Task: estimate the HSE06 result for In2S3 (space group C2/m, no. 12).
Answer: calculated band gap Eg 1.81 eV
Measurements on In2S3 (β, I41/amd) find a band gap of 2.0 eV (direct).

Task: estimate the PBEsol result for CdPb4STe4 (space group R-3m, no. 166) (uniaxial [1-100] strain of +3%).
Answer: calculated band gap Eg 0.44 eV

Q: What does optB88-vdW give for ordered KSnSe2.5S0.5 (space group P1, no. 1)?
A: The calculated band gap Eg is 1.01 eV.

Task: estimate the N12 result for TiMo7 (space group P4/mmm) (-2% biaxial strain in the (001) plane).
Answer: calculated band gap Eg 0.00 eV

Q: What does HSE06 give for BaCdGa3 (space group F222, no. 22)?
A: The calculated band gap Eg is 0.00 eV.

Q: What does LDA give for TaPtAl (space group F-43m) (-3.6% uniaxial strain along [110], other dimensions held) (remark: doubtful: the gap is so narrow that the bands may be crossed or inverted)?
A: The calculated band gap Eg is 0.08 eV.

Q: What does mBEEF give for Sr3ZnN (space group Pm-3m)?
A: The calculated band gap Eg is 0.00 eV.

Q: What does mTASK give for Ba3O9Y4 (space group R-3, no. 148)?
A: The calculated band gap Eg is 6.10 eV.
As measured, Ba3O9Y4 (R3) has a band gap of 5.59 eV (powder, diffuse reflectance).

Q: What does HSE06 give for FeS4Ti4 (space group I4/m, no. 87)?
A: The calculated band gap Eg is 0.00 eV.

Q: What does HSE06 give for AgAuBa2Sb2 (space group Pc, no. 7)?
A: The calculated band gap Eg is 0.33 eV.

Q: What does DD-RSH-CAM give for FI2Y (space group P6_3/mmc, no. 194) (ε_biax = +3% in the (11-20) plane, all other strains zero)?
A: The calculated band gap Eg is 4.67 eV.

Q: What does HISS give for AlNi (space group Cmmm, no. 65)?
A: The calculated band gap Eg is 0.00 eV.
Measurements on AlNi (CsCl structure, Pm-3m) find a band gap of 0 eV (metallic, no gap).

Q: What does SG4 give for NNb2 (space group P4_2/mnm, no. 136)?
A: The calculated band gap Eg is 0.00 eV.
Experimentally, NNb2 (hexagonal, P63/mmc) has a band gap of 0 eV (a metal, no gap).

Task: estimate the LDA result for AsITe (space group P3m1, no. 156).
Answer: calculated band gap Eg 0.98 eV

Task: estimate the HSE06 result for ordered In0.5Al1.5NP (space group Cm, no. 8) (remark: doubtful).
Answer: calculated band gap Eg 0.31 eV

Task: estimate the HSE06 result for Cl4PbSr (space group P4/mmm, no. 123).
Answer: calculated band gap Eg 4.31 eV

Q: What does GW (G0W0 from PBE) give for BiBrCaS2 (space group C2/m, no. 12) (+3% isotropic strain within the (010) plane)?
A: The calculated band gap Eg is 3.10 eV.

Task: estimate the HSE06 result for Cu2S3Si (space group Cmc2_1, no. 36) (uniaxial [100] strain of +1%).
Answer: calculated band gap Eg 2.52 eV
When unstrained Cu2S3Si (phase not stated) is measured, the band gap is 2.56 eV.

Q: What does HISS give for In (space group I4/mmm, no. 139) (uniaxial [110] strain of +1.6%)?
A: The calculated band gap Eg is 0.00 eV.
When unstrained In (I4/mmm) is measured, the band gap is 0 eV (a metal, no gap).

Task: estimate the HSE06 result for Ba2LaBiO6 (space group C2/m) (-3% uniaxial strain along [010]).
Answer: calculated band gap Eg 3.66 eV
Measurements on unstrained Ba2LaBiO6 (monoclinic double perovskite, C2/m) find an optical gap of 1.77 eV (powder, diffuse reflectance).

Q: What does LDA give for 2H-TaS2 (space group P63/mmc) (+1.5% biaxial strain in the (0001) plane)?
A: The calculated band gap Eg is 0.00 eV.

Task: estimate the HISS+SOC result for AgMgPtZr (space group F-43m, no. 216).
Answer: calculated band gap Eg 0.00 eV

Task: estimate the HSE06 result for Mg3S7Zn4 (space group R3m, no. 160) (constrained to the Mg3Zn4Se7 lattice).
Answer: calculated band gap Eg 2.77 eV

Q: What does HSE06 give for tetragonal MgMoO6Sr2?
A: The calculated band gap Eg is 3.65 eV.
Measurements on it find a band gap of 2.7 eV (powder, diffuse reflectance).

Task: estimate the HSE06 result for Cd2MgSTe2 (space group P3m1, no. 156).
Answer: calculated band gap Eg 1.58 eV

Q: What does PBEsol+SOC give for Au3Hf (space group I4/mmm, no. 139)?
A: The calculated band gap Eg is 0.00 eV.

Q: What does DD-r2SCANH+SOC give for O6SnTiZn2 (space group R3, no. 146) (constrained to the Zn2HfSnO6 lattice)?
A: The calculated band gap Eg is 4.92 eV.

Task: estimate the LDA (VWN)+SOC result for L12 AlPt3 (uniaxial ε_[111] = -2.25%, ε⊥ = 0).
Answer: calculated band gap Eg 0.00 eV

Q: What does HISS give for ordered GaP0.75As0.25 (space group P3m1, no. 156) (ε_biax = +1% in the (11-20) plane, all other strains zero)?
A: The calculated band gap Eg is 2.11 eV.
In experiments on GaP0.75As0.25 (alloy, F-43m), the band gap is 2.12 eV (300 K, indirect, single-crystal epitaxial film, optical measurement).

Task: estimate the HSE06+D3 result for ClSY (space group Pmmn, no. 59).
Answer: calculated band gap Eg 3.96 eV

Task: estimate the GW (G0W0 from HSE06) result for MgNaO2Rb (space group C2/c, no. 15) (ε_biax = +3% in the (001) plane, all other strains zero).
Answer: calculated band gap Eg 5.10 eV

Q: What does DD-r2SCANH give for CdI2-type SiS2 (space group P-3m1) (+3.6% shear strain between [11-20] and [0001])?
A: The calculated band gap Eg is 2.48 eV.